Computed values

tetragonal TaNb$_{2}$W$_{4}$Al (P4/mmm), +2.4% isotropic strain within the (110) plane
functional: PBE
cell volume per atom: 17.1 Å³/atom

tsumoite (bismuth monotelluride), +0.8% isotropic strain within the (0001) plane
functional: PBE+D3(BJ)
cell volume per atom: 33.9 Å³/atom
experiment: unstrained BiTe (P-3m1): volume 33.94 Å³/atom (diffraction)

alpha-cristobalite SiO2 (P41212)
functional: PBE+D3
cell volume per atom: 12.9 Å³/atom
experiment: volume 14.35 Å³/atom (diffraction)

hexagonal TaMo$_{3}$S$_{8}$ (P$\bar{6}$m2), +3% isotropic strain within the (0001) plane
functional: PBE+D3(BJ)
cell volume per atom: 18.5 Å³/atom

Al₈Au₂Fe₂Er (Cmcm, No. 63)
functional: PBE
cell volume per atom: 16.1 Å³/atom

CuHg3 (Fm-3m)
functional: LAK
cell volume per atom: 27.0 Å³/atom

trigonal PbCd$_{2}$SSe$_{2}$ (P$\bar{3}$m1)
functional: PET-MAD-S 1.6 (machine-learned potential)
cell volume per atom: 24.0 Å³/atom

TaNbMnNi5 (P21/m)
functional: PBE
cell volume per atom: 12.6 Å³/atom

hexagonal WSeTe (P$\bar{6}$m2), -0.5% isotropic strain within the (0001) plane
functional: rev-vdW-DF2
cell volume per atom: 22.7 Å³/atom

tetragonal MnFeNi$_{6}$ (P4/mmm), +1.2% isotropic strain within the (110) plane
functional: PBE
cell volume per atom: 11.4 Å³/atom

Ge3N2P2 (Pm)
functional: SevenNet-0 (machine-learned potential)
cell volume per atom: 16.6 Å³/atom

orthorhombic TiWO$_{5}$ (Pmn2$_{1}$), at a pressure of 15 GPa
functional: PBEsol
cell volume per atom: 12.1 Å³/atom

monoclinic CoNiGe$_{2}$ (P2$_{1}$)
functional: MACE-MPA-0 (machine-learned potential)
cell volume per atom: 12.6 Å³/atom

rhombohedral ScTiO$_{3}$ (R3m)
functional: r2SCAN
cell volume per atom: 12.0 Å³/atom

tetragonal Mg$_{2}$SnSiN$_{4}$ (I$\bar{4}$)
functional: PET-OMAD-S+D3(BJ) (machine-learned potential)
cell volume per atom: 12.0 Å³/atom

monoclinic LaYLu$_{2}$O$_{6}$ (Pm), -1% strain applied along the [100] axis
functional: PET-OMAD-S (machine-learned potential)
cell volume per atom: 13.8 Å³/atom